DFT results

WC gives tetragonal Cs2NbBr4I2 (#139) (remark: doubtful: it includes the strain energy of another functional's geometry) an energy of formation of -1.4 eV/atom.

r2SCAN predicts that SiIn (I-4m2) has a density of states within about 0.2 eV of the Fermi level of 0.454 states/eV per atom and a mean Fermi velocity of 10.42 10⁵ m/s.

r2SCAN+rVV10 predicts that monoclinic NbHgI4 (#12) has a density of states within about 0.2 eV of the Fermi level of 0.443 states/eV per atom.

optB88-vdW gives antifluorite rubidium(I) oxide (at p = 0.5 GPa) a computed band gap of 1.6 eV.

HISS predicts that cubic Ba2UMnS6 (#225) ([110] axis strained uniaxially by +0.5%) has a net moment of 0.5 μB/atom.

MACE-MPA-0 (machine-learned potential) gives orthorhombic WPdSi (#62) (remark: doubtful: it relaxed to a cell whose proportions differ from the given one's by over 8%) a volume of 14 Å³/atom.

rev-vdW-DF2 gives SbOCl3 (C2/m) a volume of 23 Å³/atom.

r2SCAN+D3(BJ)-ATM gives triclinic C4H6N4O3S2 (#2) (at p = 3 GPa) a volume of 9 Å³/atom. In the lab, C4H6N4O3S2 (P-1) at ambient pressure shows a volume of 10.81 Å³/atom (100 K, diffraction).

HSE06+D3 gives orthorhombic GeH2ClI (#33) (at p = 6 GPa) a computed band gap of 4.2 eV.

SevenNet-l3i5+D3(BJ) (machine-learned potential) predicts that rhombohedral Y2ScInO6 (#148) has an energy of formation of -3.1 eV/atom.

r2SCAN+D3(BJ) predicts that LiLa2NbO6 (P21/c) has an energy of formation of -3.4 eV/atom.

LAK predicts that tetragonal Si3Ge2Sn (#119) has a mean electron mass of 0.30 m_e.

HSE06 predicts that monoclinic PtI2Br (#15) ((001) plane strained biaxially by +2%) has a longest distance from I to its first shell of neighbours of 3.532 Å.

r2SCAN predicts that rhombohedral Sb6WO12 (#148) has an energy of formation of -1.6 eV/atom.

PBEsol gives rhombohedral Al2B3P4As (#160) ((0001) plane strained biaxially by -3%) an energy relative to the unstrained cell of 20.82 meV/atom and a mean in-plane stress, positive in tension of -6.753 GPa.

GLLB-SC predicts that orthorhombic Hf3WN6 (#36) has a computed band gap of 3.1 eV.

PBEsol gives BaSb7O9 (P4/mmm) a lowest optical phonon at the zone centre (negative if imaginary) of -282.6 cm⁻¹.

HSE12 predicts that tetragonal WMn2Zn (#123) (remark: doubtful) has an elastic constant C44 of 92.30 GPa, a Poisson's ratio (Hill average) of 0.202, a longitudinal speed of sound in a polycrystal of 4.619 km/s, a transverse speed of sound in a polycrystal of 2.822 km/s and an elastic Debye temperature of 370.5 K.

HSE06 predicts that trigonal Mg2Hg3ZnS6 (#156) has a computed smallest direct gap of 1.483 eV and a hole mass (harmonic mean over directions) of 0.440 m_e.

HSE06 predicts that HgCd3Se2Te2 (R3m) has a computed band gap of 0.6 eV.

HSE06 predicts that RuRhNiAg (Cmm2) has a volume of 14 Å³/atom.

PBEsol gives monoclinic Ir2SbAsS2 (#4) (strained +6.75% in shear between [100] and [010]) an energy relative to the unstrained cell of 21.15 meV/atom and a shear stress of 5.785 GPa.

rev-vdW-DF2 gives In2ZrCl6 (P-31m) (at 4.5 GPa) a volume of 26 Å³/atom.

GW (G0W0 from r2SCAN) gives trigonal MoCl6 (#162) a computed smallest direct gap of 2.737 eV.